Simulation summary

Formula & Space group & Case & experiment & Method & Remark & Result \\
\hline
Mg$_2$Mo$_4$NiRh$_5$ & I4/mmm & +2% (001) biaxial strain & - & r²SCAN & - & relative change in the (001) interplanar spacing -2.199 % \\
Ti$_3$Fe & P6$_3$/mmc & - & - & optPBE-vdW & doubtful: it includes the strain energy of another functional's geometry & heat of formation 0.02 eV/atom \\
CdHg2ZnTe4 & R3m & - & - & GGA-PBEsol & - & average volume per atom 32.8 Å3/atom \\
BaCaRu$_2$O$_6$ & Pmn2$_1$ & at 7.5 GPa & - & r²SCAN & - & calculated band gap 0.00 eV \\
Hf2Zr2NbN5 & R-3m & on the lattice of Hf2Ti2NbN5 & - & HISS & - & calculated band gap 0.00 eV \\
C$_4$H$_7$BrINTe$_2$ & Cc & under uniaxial strain of +2% in the [001] direction, other dimensions fixed & - & HSE & doubtful: a control may not isolate what it is meant to, or may not be quite as described & electron effective mass 4.81 m_e \\
VMn$_2$GaO$_6$ & R3 & -0.8% (0001) biaxial strain & - & MACE-MPA-0 (machine-learned potential) & - & average volume per atom 10.7 Å3/atom \\
LaIr2Zn2 & I4/mmm & - & - & SevenNet-l3i5 (machine-learned potential) & - & heat of formation -0.37 eV/atom \\
Sn$_2$NiF$_6$ & P-3 & ↑↓↑↓ spin stacking of (0001) planes & - & r2SCAN+rVV10 & - & length of lattice vector a 5.800 angstrom; c 4.266 angstrom; crystallographic density D$_x$ 5.478 g cm⁻³; avg. NN distance r$_{NN}$ 2.079 angstrom \\
IrCu$_2$Al$_3$ & P-3m1 & - & - & LDA+SOC & - & density of states N(E) averaged over approximately E$_F$ ± 0.2 eV 0.271 states/eV per atom \\
Nb$_2$Co$_2$SiGe & P-4m2 & - & - & SCAN & - & calculated minimum direct band gap 1.619 eV \\
ZrMn$_2$Al$_5$ & I4/mmm & - & - & GGA-PBEsol & - & magnetic moment 0.00 Bohr magnetons per atom \\
ordered TiS$_{0.8}$Se$_{1.2}$ & C2/m & - & - & rev-vdW-DF2 & - & heat of formation -1.28 eV/atom \\
RbTe & P-62m & at 1 GPa & - & r²SCAN & - & hole conductivity effective mass (directional harmonic mean) 1.273 m_e \\
Fe$_6$GaSn & P-6m2 & - & - & r²SCAN & - & magnetic moment 1.93 Bohr magnetons per atom \\
ordered Hf$_{0.75}$Ti$_{0.25}$Te$_2$ & - & nanosheet & - & rVV10 & - & work function Φ 4.91 eV \\
Mg$_2$V$_3$O$_8$ & C2/m & - & - & GAM & - & maximum local spin moment 1.017 μ_B \\
C14H10N4O4 & P-1 & at 2 GPa & C14H10N4O4 (P-1): a = 3.684, b = 7.582, c = 12.451 Å (single crystal, 298 K, single-crystal X-ray diffraction, on the paper's own axes) & HSE06+D3 & - & length of lattice vector a 3.518 angstrom; b lattice parameter 7.332 angstrom; c 11.92 angstrom; crystallographic density D$_x$ 1.660 g cm⁻³; avg. NN distance r$_{NN}$ 1.138 angstrom; shortest H nearest-neighbour distance 1.063 angstrom \\
Ta$_4$Os$_2$NiPdSn$_4$ & I-4 & - & - & HSE & - & calculated band gap 0.84 eV \\
Cd$_2$Pb$_3$SnS$_6$ & P3m1 & - & - & GGA-PBEsol & - & length of lattice vector a 4.037 angstrom; c 19.78 angstrom; crystallographic density D$_x$ 6.883 g cm⁻³; avg. NN distance r$_{NN}$ 2.839 angstrom \\
Sr$_2$La$_2$ZnW$_2$O$_{12}$ & R-3m & - & - & r²SCAN & doubtful & hole conductivity effective mass (directional harmonic mean) 1.425 m_e \\
ordered MoTe$_{1.75}$Se$_{0.25}$ & Cm & -1.2% (100) biaxial strain & - & rev-vdW-DF2 & - & calculated minimum direct band gap 0.845 eV \\
SrAlBr$_6$ & Fm-3m & - & - & HSEsol & - & density of states N(E) averaged over approximately E$_F$ ± 0.2 eV 1.015 states/eV per atom \\
SnTaMoS$_6$ & P3m1 & at 3 GPa & - & r²SCAN & - & calculated band gap 0.00 eV \\